We ran r2SCAN meta-GGA on the (01-12) surface of Ti3PtN (R-3c) and found that its surface energy is 2.31 J/m².

When InAl₂N₃ (Cmc2₁) is calculated with HSE06 hybrid DFT, the lattice thermal conductivity in its best direction at 300 K by the Boltzmann equation in HSE06 is 68.44 W/(m K).

When Rb4V2O7 (C2/m) is calculated with r2SCAN+U, the calculated Kane energy of the transition across the least direct gap is 0.45 eV, the calculated height of the onset of absorption above the band gap is 0.04 eV, the birefringence at 589 nm is 0.120 and the refractive index at 589 nm is 1.89.

When Zr3Cu4Si2 (P-62m) is calculated with r2SCAN meta-GGA, the density is 7.00 g/cm³, the energy above competing phases is -13 meV/atom, the cohesive energy is 5.23 eV/atom and the states at Fermi level is 0.37 per eV per atom.

When CdGa2Se4 (I-4) is measured, the volume is 25.28 Å³/atom (diffraction). We ran r2SCAN meta-GGA on defect chalcopyrite cadmium selenogallate and found that its volume is 26.1 Å³ per atom.

When Sc₃Hf₅N₈ (R-3m) is calculated with r2SCAN meta-GGA, the formation energy is -2.08 eV per atom.

We ran r2SCAN meta-GGA on Pd₄Au (I4/m) and found that its formation energy is -0.04 eV per atom.

When HgTeSe₂ (C2/m) is calculated with r2SCAN+rVV10, the density is 7.37 g/cm³, the energy above competing phases is 10 meV/atom and the cohesive energy is 2.29 eV/atom.

When the (10-13) facet of TlHfTe₂ (P-3m1) is calculated with r2SCAN meta-GGA, the surface energy is 0.32 J/m².

We ran r2SCAN meta-GGA on Mg₇Ga₄ (P-6m2) and found that its volume is 20.0 Å³ per atom.

When La3Mg7Tl4 (Immm) is calculated with phonons alone in r2SCAN, at 300 K, the mean free path of electrons at 300 K in r2SCAN is 5.2 nm.

Experiment gives CaF2 (fluorite, Fm-3m) a band gap of 12.0 eV. We ran HSE06 hybrid DFT on CaF2 (Pnma) and found that its calculated band gap is 10.02 eV.

We ran r2SCAN meta-GGA on the (1 1 1) facet of L12 Fe₃Ga and found that its surface energy is 1.99 J/m².

When the (1 1 4) facet of Pd₅InAl₂ (I4/mmm) is calculated with r2SCAN meta-GGA, the work function is 4.74 eV.

When the (1 0 0) facet of AgMg₂InSe₄ (Cm) is calculated with r2SCAN meta-GGA (remark: may be polar), the surface energy is 0.46 J/m².

Experiment gives KCuHfSe3 (P21/m) a band gap of 1.3 eV (powder, diffuse reflectance). We ran HSE06 hybrid DFT on KCuHfSe₃ (Cmcm) and found that its calculated band gap is 1.15 eV.